Cd2ZnTe3 (Imm2), +1.5% uniaxial strain along [001], other dimensions held by bond-order (force field) (remark: without LO-TO splitting) => ω$_{max}$(Γ) 228 cm^-1
MgCdHgTe$_{3}$ (P3m1, #156) by r2SCAN (remark: without LO-TO splitting) => ω$_{max}$(Γ) 254 cm^-1
cubic perovskite yttrium orthoaluminate by LDA (remark: without LO-TO splitting) => ω$_{max}$(Γ) 826 cm^-1
Ga$_{2}$CS (P3m1, #156) by LDA (remark: without LO-TO splitting) => ω$_{max}$(Γ) 641 cm^-1
MnP-type nickel monosilicide (Pnma, #62), biaxial ε$_{∥}$ = +2%, (001) plane by PET-OMat-S (machine-learned potential) (remark: without LO-TO splitting) => ω$_{max}$(Γ) 398 cm^-1 [observed: NiSi (Pnma): highest zone-centre phonon = 398 cm⁻¹ (film, Raman scattering at room temperature)]
WSeO$_{6}$ (P6/mmm, #191) by PET-OMat-S (machine-learned potential) (remark: without LO-TO splitting) => ω$_{max}$(Γ) 1029 cm^-1
TiO$_{2}$ (titania) (P3$_{1}$21, #152), at the lattice parameters of SnO$_{2}$ by PBE (remark: without LO-TO splitting) => ω$_{max}$(Γ) 941 cm^-1 [observed: unstrained TiO2 (rutile, P42/mnm): highest zone-centre phonon = 826 cm⁻¹ (B2g, highest Raman-active mode)]
Mn2SeTe (P-6m2) by PBEsol (remark: without LO-TO splitting) => ω$_{max}$(Γ) 183 cm^-1
GaIn$_{2}$PAs$_{2}$ (P3m1, #156) by PBEsol (remark: without LO-TO splitting) => ω$_{max}$(Γ) 339 cm^-1
BiSbSe$_{2}$Te (R3m, #160) by LDA (remark: without LO-TO splitting) => ω$_{max}$(Γ) 178 cm^-1 [observed: highest zone-centre phonon = 186.6 cm⁻¹ (5 K, polarised Raman scattering)]
wurtzite indium(III) nitride, biaxial ε$_{∥}$ = -0.75%, (11-20) plane by PBEsol (remark: without LO-TO splitting) => ω$_{max}$(Γ) 566 cm^-1 [observed: InN (F-43m): highest zone-centre phonon = 457 cm⁻¹ (film, Raman scattering)]
CoZnSi$_{2}$As$_{2}$ (R3m, #160) by MACE-MPA-0 (machine-learned potential) (remark: doubtful: it relaxed to a cell whose proportions differ from the given one's by over 8%; without LO-TO splitting) => ω$_{max}$(Γ) 256 cm^-1
SiGe (P-6m2), -1.5% biaxial strain in the (10-10) plane, other dimensions held by Tersoff (force field) (remark: without LO-TO splitting) => ω$_{max}$(Γ) 526 cm^-1 [observed: Si0.5Ge0.5 (diamond-type random alloy, Fd-3m): highest zone-centre phonon = 490 cm⁻¹ (film, 300 K, Raman scattering)]
GeSe (germanium monoselenide), 2D sheet, biaxially strained in plane by -1.5% by PET-OMAD-S (machine-learned potential) (remark: without LO-TO splitting) => ω$_{max}$(Γ) 222 cm^-1
HfZr2VS8 (P-4m2) by MACE-MPA-0 (machine-learned potential) (remark: without LO-TO splitting) => ω$_{max}$(Γ) 323 cm^-1
4H-SiC (P63mc), -1% biaxial strain in the (0001) plane by PBE (remark: without LO-TO splitting) => ω$_{max}$(Γ) 904 cm^-1 [observed: unstrained SiC (3C (zinc blende), F-43m): highest zone-centre phonon = 797.5 cm⁻¹ (292 K, FTIR reflectance)]
cubic cadmium telluride (F-43m, #216), under uniaxial strain of +2.4% in the [001] direction by Stillinger-Weber (force field) (remark: without LO-TO splitting) => ω$_{max}$(Γ) 169 cm^-1 [observed: unstrained CdTe (F-43m): highest zone-centre phonon = 141 cm⁻¹ (Raman scattering)]
RuCuAl$_{4}$ (P4/nmm, #129), biaxial ε$_{∥}$ = -2%, (001) plane by PET-OMat-S (machine-learned potential) (remark: without LO-TO splitting) => ω$_{max}$(Γ) 327 cm^-1
Cu$_{2}$ScGaO$_{4}$ (P-3m1, #164) by PBE (remark: without LO-TO splitting) => ω$_{max}$(Γ) 720 cm^-1
ZrTaW$_{2}$Mo$_{4}$ (R-3m, #166) by EAM (force field) (remark: without LO-TO splitting) => ω$_{max}$(Γ) 238 cm^-1
HgZnSeTe (R3m) by LDA (remark: without LO-TO splitting) => ω$_{max}$(Γ) 182 cm^-1
BaFe$_{2}$TiO$_{6}$ (P4/mmm, #123) by rigid-ion Morse (force field) (remark: without LO-TO splitting) => ω$_{max}$(Γ) 850 cm^-1
IrNiSi$_{4}$ (R-3m, #166) by PET-OMat-S (machine-learned potential) (remark: without LO-TO splitting) => ω$_{max}$(Γ) 389 cm^-1
NbPtSi$_{2}$ (Pmmm, #47) by PET-OMAD-S (machine-learned potential) (remark: without LO-TO splitting) => ω$_{max}$(Γ) 349 cm^-1